| Compound | Space group | Method | Result | experimental value |
|---|---|---|---|---|
| monoclinic Cs4Cr3Br2Cl10 | Cm, No. 8 | r²SCAN+U | volume 29.2 Å³ per atom | - |
| tetragonal Cu4TiS4 | I-42m, No. 121 | r²SCAN+rVV10 | density 4.68 g/cm³; energy above competing phases -35 meV/atom; cohesive energy 4.47 eV/atom | - |
| monoclinic SrTiN2 | P2_1/c, No. 14 | HSE06 | computed band gap 2.80 eV | SrTiN2 (P4/nmm): band gap 1.63 eV (polycrystal, optical absorption edge) |
| hexagonal ScBO3 | P6_322, No. 182 | r2SCAN | net magnetic moment 0.00 μB per atom | - |
| hexagonal Gd2CI | P6_3/mmc, No. 194 | r2SCAN | shear modulus 44.8 GPa; Young's modulus 110 GPa | - |
| monoclinic NbReO6 | C2/m, No. 12 | r2SCAN | formation energy -2.16 eV per atom | - |
| maricite NaFePO4 | - | r²SCAN+U | volume 11.1 Å³ per atom | volume 11.12 Å³/atom (diffraction) |
| orthorhombic RbBaGdH6 | Imm2, No. 44 | r2SCAN | formation energy -0.46 eV per atom | - |